Calculated properties

Lu₃AlO₆ (space group #146), external pressure of 9 GPa by r²SCAN => mean atomic volume 12 Å^3/atom
caustic potash (space group #160) by SevenNet-l3i5 (machine-learned potential) => mean atomic volume 16 Å^3/atom; vs experiment: KOH (P21/c): volume 14.04 Å³/atom (diffraction)